Simulation summary

revTPSS predicts that paraelectric SbSI has a volume of 30.3 Å^3/atom. As measured, it has a volume of 29.49 Å³/atom (diffraction). HSE06+SOC gives the junction between In0.4375Al0.5625As0.0625P0.9375 and GaAs, coherently strained to (110)-oriented GaAs a conduction band offset (GaAs relative to In0.4375Al0.5625As0.0625P0.9375) of -0.160 eV. r2SCAN gives BaAuAl2Ge in I4mm a principal EFG component Vzz at the Au site of 4.52 ×10²¹ V/m² and an Au quadrupolar asymmetry parameter ηQ of 0.00. r2SCAN+SOC gives cubic Ru2MnTa in Fm-3m, #225 a Mn orbital moment for magnetization along [1 1 −1] of 0.026 μB, a Ru orbital moment for magnetization along [1 1 −1] of 0.010 μB, a Mn orbital moment for magnetization along [1 −1 0] of 0.030 μB and a Ru orbital moment for magnetization along [1 −1 0] of 0.007 μB. r2SCAN with HSE06 band edges predicts that Sn replacing Sb in orthorhombic BaSbO4B in Pnma, #62 (in the growth that favours it most) (remark: further charges may be stable) has an E_f(q = +1, EF = E_VBM) of -0.07 eV. r2SCAN predicts that RhPt3Al in Cmcm has a Rh quadrupolar asymmetry parameter ηQ of 0.03. r2SCAN predicts that the 189Os Mössbauer spectrum of monoclinic OsSr2NaO6 in P2_1/c, #14 has an e²qQ for Os of 14.01 mm/s, a principal EFG component Vzz at the Os site of 19.7 ×10²¹ V/m² and an Os quadrupolar asymmetry parameter ηQ of 0.28. r2SCAN predicts that monoclinic Nb3CuO8 in P2_1/c, #14 has a dimensionless Fröhlich coupling strength for electrons of 2.80, an e⁻ polaron binding energy of 192 meV and a conduction-band polaron mass of 10 m_e. r2SCAN gives monoclinic InCa2N2 in C2/m, #12 a net magnetic moment μ of 0.00 μ_B/atom. r2SCAN predicts that rhombohedral Pt6Ca3SiB2 in R-3m, #166 has a principal EFG component Vzz at the Pt site of -10.2 ×10²¹ V/m², a Pt quadrupolar asymmetry parameter ηQ of 0.71, a principal EFG component Vzz at the Si site of 0.04 ×10²¹ V/m², a principal EFG component Vzz at the B site of -0.07 ×10²¹ V/m² and a B quadrupolar coupling constant CQ (absolute value) of 0.065 MHz. r2SCAN+rVV10 with HSE06 band edges predicts that Cmc2_1 Bi2GeO5(100) on Cmcm Ta3N5(110) (remark: this method missed its lab check) has a conduction band offset (Bi2GeO5 relative to Ta3N5) of -0.42 eV. r2SCAN+rVV10 gives orthorhombic NO2OsF6 in Cmmm, #65 a principal EFG component Vzz at the Os site of -5.64 ×10²¹ V/m², an Os quadrupolar asymmetry parameter ηQ of 0.69, an Os quadrupolar coupling constant CQ (absolute value) of 117 MHz, a highest Os NQR frequency of 63.2 MHz, a principal EFG component Vzz at the N site of -0.76 ×10²¹ V/m² and a N quadrupolar asymmetry parameter ηQ of 0.54. r2SCAN shifted to the HSE06 gap gives AgTa2O6 in C2/m an index of refraction n for 589 nm light of 4.92. r2SCAN with HSE06 band edges predicts that a native N interstitial in rhombohedral Ba2NH in R-3m, #166 (remark: further charges may be stable) has a ZPL (h⁺ capture at q = -1) of 1.01 eV, a Franck–Condon shift for hole capture at charge -1 of 0.53 eV, a mean phonon energy ħω for hole capture at q = -1 of 64 meV, a lower-bound Huang-Rhys factor for capture of a hole by the defect with charge -1 of 8.2, a classical hole capture barrier (q = -1) of 0.11 eV and an emission maximum assuming radiative hole capture by a center of charge -1 of 0.48 eV. r2SCAN predicts that amorphous Co68Zr19B13 (remark: a learned potential made the glass; the density missed its lab check) has a mean coordination by solid-angle shells of 11.990 and a mean bond length by solid-angle shells of 2.57 Å. GW (G0W0 from HSE06) gives trigonal Zn2Cu2Ba3As4 in P-3m1, #164 a calculated smallest valence-to-conduction band separation at the same k-point of 0.65 eV.